- tetragonal Ba<sub>2</sub>VRuO<sub>6</sub> (P4/mmm): LDA (remark: doubtful) spin polarisation of the electronic states near the Fermi level 2.96 %
- tetragonal SnCuO<sub>2</sub> (P4mm), at 4 GPa: PBE+D3(BJ) N(E) within ~0.2 eV of E<sub>F</sub> 0.512 states/eV per atom, average v<sub>F</sub> 3.204 10⁵ m/s
- monoclinic Bi<sub>4</sub>NO<sub>4</sub>I (C2/m): MACE-MPA-0 (machine-learned potential) E<sub>f</sub> -0.8 eV per atom
- trigonal ZnAl<sub>2</sub>SiO<sub>6</sub> (P-3m1): PBE+D3(BJ) V/N 10 Å³ per atom
- rhombohedral FeMn<sub>3</sub>O<sub>7</sub> (R-3): r2SCAN largest local spin magnetic moment μ<sub>spin</sub> 3.880 μB
- Pb4MgS4Se (Cm): PBE V/N 26 Å³ per atom
- monoclinic ordered Cd<sub>0.75</sub>Hg<sub>0.25</sub>S<sub>0.25</sub>Te<sub>0.75</sub> (Pm), +1% biaxial strain in the (100) plane: PBEsol calculated E<sub>gap</sub> 0.0 eV
- orthorhombic Y<sub>6</sub>MnCoSn (Immm): PBE total magnetic moment per atom 0.1 μB per atom
- Mo6CuPt (Pm-3): PBEsol V/N 15 Å³ per atom
- GeSi3C3Sn (P3m1), -0.75% biaxial strain in the (10-10) plane: CHGNet 0.3.0 (machine-learned potential) V/N 14 Å³ per atom
- α-GeTe (R3m): PBEsol V/N 26 Å³ per atom; vs experimental value: GeTe (Fm-3m): volume = 27.27 Å³/atom (diffraction)
- chalcopyrite AgAlSe<sub>2</sub>, -4.5% biaxial strain in the (100) plane, other dimensions held: PET-OMAD-S+D3(BJ) (machine-learned potential) (remark: without LO-TO splitting) ω<sub>max</sub>(Γ) 414 cm-1
- YIn3O6 (R3): PBEsol calculated E<sub>gap</sub> 1.9 eV
- monoclinic Ba<sub>3</sub>Al<sub>2</sub>HfO<sub>8</sub> (Cm): HSE06 calculated min. direct gap 4.632 eV
- trigonal LaScO<sub>3</sub> (P3m1): LDA calculated min. direct gap 3.681 eV; vs experimental value: LaScO3 (Pnma): band gap = 6.0 eV (onset of optical conductivity)
- rhombohedral NaV<sub>7</sub>O<sub>12</sub> (R-3): PBE+U E<sub>f</sub> -2.4 eV per atom
- GaAlP2 (P-4m2), +0.5% biaxial strain in the (001) plane: RPBE strain energy 0.426 meV per atom, avg. in-plane stress (+ = tension) 0.629 GPa
- monoclinic Ir<sub>2</sub>PdNiGe<sub>4</sub> (Pm): vdW-DF-cx E<sub>f</sub> -0.3 eV per atom
- Pb2SSe (P4/mmm), +1% uniaxial strain along [001]: PBEsol min. optical phonon freq. at Γ (imag. as negative) -27.43 cm-1
- Si<sub>3</sub>H, ultrathin sheet, +2% biaxial strain in its plane: r2SCAN electron affinity χ 3.9 eV
- anatase-type ZrO<sub>2</sub>: vdW-DF-C09 calculated E<sub>gap</sub> 3.8 eV; vs experimental value: ZrO2 (phase not stated): band gap = 5.8 eV
- cubic K<sub>3</sub>Bi (Fm-3m), on the lattice of Rb3Bi: HSE06+D3(BJ) calculated E<sub>gap</sub> 0.3 eV
- hexagonal Nb<sub>2</sub>CS (P6<sub>3</sub>/mmc), on the lattice of Zr2CS: r2SCAN ⟨d<sub>NN</sub>⟩ 2.390 angstrom, average distance from the Nb site to its 3 nearest neighbors 2.257 angstrom
- trigonal Ti<sub>3</sub>Nb<sub>2</sub>Cu<sub>5</sub> (P3m1), at 10 GPa: r2SCAN (remark: doubtful: the average over energy may be far from the value at the Fermi level itself, and can even change the other way) N(E) within ~0.2 eV of E<sub>F</sub> 0.858 states/eV per atom
- orthorhombic WV<sub>3</sub>O<sub>8</sub> (Cmmm): PBEsol total magnetic moment per atom 0.4 μB per atom
- trigonal AuBiSe<sub>2</sub> (P3m1), at 4 GPa: PBEsol change in cell volume -10.89 %
- SnGe3 (P63mc): r2SCAN (remark: without LO-TO splitting) ω<sub>max</sub>(Γ) 266 cm-1
- monoclinic TiTaWSi<sub>6</sub> (P2), -3% uniaxial strain along [001]: PET-OMat-S (machine-learned potential) V/N 14 Å³ per atom
- Mo (P63/mmc): MS2 V/N 16 Å³ per atom; vs experimental value: Mo (Im-3m): volume = 15.57 Å³/atom (diffraction)
- monoclinic CoNiSi<sub>4</sub> (C2/m), +1% biaxial strain in the (001) plane: GFN1-xTB (tight binding) V/N 14 Å³ per atom
- In3NPAs (P3m1): r2SCAN N(E) within ~0.2 eV of E<sub>F</sub> 0.099 states/eV per atom
- monoclinic Hf<sub>2</sub>VS<sub>6</sub> (C2/m), +3.6% biaxial strain in the (010) plane: PBE+D3(BJ) lattice parameter a 13.37 angstrom, unit-cell parameter b 3.454 angstrom, cell length c 8.556 angstrom, mass density 5.235 g cm⁻³, ⟨d<sub>NN</sub>⟩ 2.462 angstrom, shortest V nearest-neighbour distance 2.406 angstrom